First-principles data

At the r2SCAN+rVV10 level, Ni5Cu3 (Cmmm) shows a calculated energy band gap of 0.00 eV. According to r2SCAN, Cs2GeI4 (I4/mmm) has an elastic stiffness c13 of 5.60 GPa, an elastic stiffness c33 of 26.58 GPa, an elastic stiffness c44 of 2.71 GPa and a VRH Poisson's ratio of 0.304. At the GFN1-xTB (tight binding) level, Pb5STe2Se2 (Imm2) (+1% uniaxial strain along [010]) shows an elastic strain energy of 2.267 meV atom⁻¹ and a uniaxial stress (tension positive) of 2.642 GPa. At the PBEsol level, Mg2SiO4 (P-3m1) (-0.8% biaxial strain in the (0001) plane) shows an electron band mass of 0.40 m_0. According to r2SCAN, Sb3AsSeS2 (Cm) (remark: doubtful) has a near-Fermi-level density of states (DOS, window half-width ≈ 0.2 eV) of 0.071 states/eV per atom. At the r2SCAN level, Al4B3P7 (Imm2) (on the lattice of Al4B3As7) shows an average nearest-neighbor distance ⟨d_NN⟩ of 2.204 angstrom and an average distance from the P site to the atoms in its nearest-neighbour shell of 2.241 angstrom. According to r2SCAN, Hf2NbB4 (hafnium niobium boride) (Immm) has a near-Fermi-level density of states (DOS, window half-width ≈ 0.2 eV) of 0.274 states/eV per atom. At the LDA level, Sn2CdO3 (tin cadmium oxide) (Pmn21) shows a direction-averaged hole mass m_h (harmonic mean) of 0.390 m_0. According to PBEsol, Zn5In2S8 (zinc indium sulfide) (I-4m2) (+0.8% uniaxial strain along [110]) has a direction-averaged hole mass m_h (harmonic mean) of 0.455 m_0, an elastic strain energy of 0.167 meV atom⁻¹ and a uniaxial stress (tension positive) of 0.363 GPa. At the r2SCAN+rVV10 level, C14H14NiO16 (P-1) shows a largest on-site spin moment of 1.714 Bohr magnetons. According to PBEsol, TiBi2FeO6 (R-3) (+3% biaxial strain in the (0001) plane) has a mean atomic volume of 12.6 Å^3/atom. According to PBEsol, the Nb-Mn-Pt compound Nb2Mn3Pt (P63/mmc) has an elastic stiffness c33 of 413.0 GPa, an elastic stiffness c44 of 104.3 GPa, a VRH Poisson's ratio of 0.315, a v_L (polycrystal) of 6.139 km/s, a polycrystalline transverse sound velocity of 3.191 km/s and a Debye temperature derived from elastic moduli of 446.6 K. According to rVV10, the Nb-Ru-Co compound Nb2RuCo3 (R-3m) (+3% biaxial strain in the (0001) plane, other dimensions held) has a calculated energy band gap of 0.00 eV. According to vdW-DF3-opt2, Nb2CSe2 (R-3m) (started as C2/m) has a near-Fermi-level density of states (DOS, window half-width ≈ 0.2 eV) of 0.223 states/eV per atom and a relative energy vs. the P-3m1 polymorph of 3.47 meV atom⁻¹. According to HLE17, PSF3 (Pmn21) has a calculated smallest direct gap of 5.392 eV. At the HSE06+D3 level, LiAg2PCl6 (R3) (-1% biaxial strain in the (0001) plane) shows a mean atomic volume of 32.9 Å^3/atom. According to rSCAN, LiFeBr2I2 (C2) (+0.75% biaxial strain in the (001) plane) has a magnetization M of 0.00 Bohr magnetons per atom. At the PET-OMat-S+D3(BJ) (machine-learned potential) level, titanite-type CaGe2O5 (C2/c) (+2.4% biaxial strain in the (100) plane) shows an elastic strain energy of 11.88 meV atom⁻¹ and an average of the two in-plane principal stresses (tension taken as positive) of 6.607 GPa. At the r2SCAN level, LaAgZn2Si (lanthanum silver zinc silicide) (Imm2) shows a near-Fermi-level density of states (DOS, window half-width ≈ 0.2 eV) of 0.353 states/eV per atom. At the PBEsol level, Cs2PtBr6 (cesium platinum bromide) (Fm-3m) (on the lattice of Cs2NpBr6) shows a calculated energy band gap of 1.48 eV. In the lab, unstrained Cs2PtBr6 (Fm-3m) shows an optical gap of 1.88 eV (powder). At the r2SCAN level, Ir3Au (P4/mmm) shows a mean atomic volume of 15.1 Å^3/atom. At the PBEsol level, the Ni-Au-Sn-Pb compound Ni6Au2SnPb11 (Pm) shows a near-Fermi-level density of states (DOS, window half-width ≈ 0.4 eV) of 0.490 states/eV per atom. At the PBEsol level, the Ir-Rh-Ag compound Ir2Rh3Ag (P3m1) (-0.75% uniaxial strain along [0001]) shows a mean atomic volume of 14.2 Å^3/atom. At the HISS level, ScMnBr5 (scandium manganese bromide) (C2/c) shows a mean atomic volume of 33.9 Å^3/atom.